HSE06 run on Sr3Au2Sn intermetallic [P4/mmm, no. 123], (110) facet, 10.7 Å film finished: theoretical band gap = 0.00 eV
HSE03 run on Sc3AsSe2 [C2/m, no. 12] finished: theoretical band gap = 0.00 eV
HSE06 run on indium palladium antimonide (InPd4Sb3) [Imm2, no. 44], (010) facet, 16.8 Å film finished: theoretical band gap = 0.00 eV
HSE06 run on FePt3Ni4 intermetallic [Immm, no. 71], (010) facet, 5.6 Å film finished: theoretical band gap = 0.00 eV
rMS-RPBEl run on RbSrCl2Br [P4/mbm, no. 127] finished: theoretical band gap = 5.72 eV
HISS run on Y5CuGa4 intermetallic [P4/mmm, no. 123], (101) facet, 6.8 Å film finished: theoretical band gap = 0.00 eV
HISS run on lead tin selenide (PbSnSe2) [R-3m, no. 166], (11-20) facet, 6.4 Å film finished: theoretical band gap = 0.00 eV
HISS run on Pt4CuGa intermetallic [C2/m, no. 12], (100) facet, 11.0 Å film finished: theoretical band gap = 0.00 eV
HSE06 run on GaAl2P2Sb [Cm] finished: theoretical band gap = 1.44 eV
HSE06 run on Cd2SnSiP4 [I-4, no. 82], (100) facet, 11.5 Å film finished: theoretical band gap = 1.49 eV
HISS run on Al3B2As5 [Imm2, no. 44], (100) facet, 7.4 Å film finished: theoretical band gap = 1.40 eV
GW (G0W0@PBEsol) run on MgBiS2Br, film, in (100) orientation,, about 13 Å thick (on the ordered crystal's own axes), with La for the outermost Bi finished: theoretical band gap = 3.00 eV
PBEsol run on Pd2Co3NiSn8 intermetallic [P1, no. 1] finished: theoretical band gap = 0.00 eV
r2SCAN run on TiNi4 intermetallic [I4/m, no. 87], (110) facet, 4.0 Å film finished: theoretical band gap = 0.00 eV
HSE06 run on hafnium iridium rhodium arsenide (Hf4Ir3RhAs4) [P-43m, no. 215] finished: theoretical band gap = 0.52 eV
HSE06 run on Na2Li2PtO4 [Cm] (remark: doubtful: a missing or small moment may come from starting with too little spin, or none) finished: theoretical band gap = 0.95 eV
HISS run on potassium manganese vanadium fluoride (KMnVF6) [P312, no. 149], (11-20) facet, 8.2 Å film finished: theoretical band gap = 4.54 eV
HSE06 run on BaSF [C2/m, no. 12], (100) facet, 11.7 Å film finished: theoretical band gap = 2.90 eV [experiment: bulk BaSF (C2/m): band gap = 2.7 eV (optical reflectance)]
TASK run on chalcopyrite CuAlSe2 [I-42d] finished: theoretical band gap = 2.36 eV [experiment: band gap = 2.7 eV (chalcopyrite, direct)]
r²SCAN+SOC run on Zr3Pt2PdZn3 intermetallic [P-62m, no. 189], (10-10) facet, 12.4 Å film finished: theoretical band gap = 0.00 eV
HSE06+D3(BJ) run on zirconium trisulphide [P21/m, no. 11] finished: theoretical band gap = 1.99 eV [experiment: optical gap = 2.2 eV (ZrSe3 type, optical absorption)]
vdW-DF2 run on InSbS2 [Cm, no. 8] finished: theoretical band gap = 0.75 eV
r2SCAN run on HfRh2Al5 intermetallic [I4/mmm, no. 139] finished: theoretical band gap = 0.00 eV
M08-HX run on stannite Cu2HgSiTe4 [I-42m] finished: theoretical band gap = 3.16 eV
r2SCAN run on Nb2CrFe3 intermetallic [R-3m, no. 166] finished: theoretical band gap = 0.00 eV
HSE06 run on rubidium potassium cadmium arsenide (RbKCd2As2) [P-3m1, no. 164] finished: theoretical band gap = 0.40 eV
HSE06 run on TiSiSb, film, in (100) orientation,, about 9 Å thick (on the ordered crystal's own axes), with Hf for the outermost Ti finished: theoretical band gap = 0.00 eV
r2SCAN run on Hf4GeC2Bi [P-6m2, no. 187], (11-20) facet, 8.3 Å film finished: theoretical band gap = 0.00 eV
HSE12 run on MgSnF6 [R-3], (11-20) surface, 5.3 Å film (remark: doubtful: the cells may differ in a second way, such as a distortion that only some of them made, so their differences needn't come from the stated change) finished: theoretical band gap = 8.27 eV
LAK run on HfSn2GeO8 [Immm, no. 71], (001) facet, 10.0 Å film finished: theoretical band gap = 1.59 eV
PBEsol run on Sc4ZrPd5 intermetallic [P4/mmm, no. 123], (101) facet, 9.5 Å film finished: theoretical band gap = 0.00 eV
HSE06+D3(BJ) run on In7GaSe8 [Cm], sheet, 2 layers finished: theoretical band gap = 1.85 eV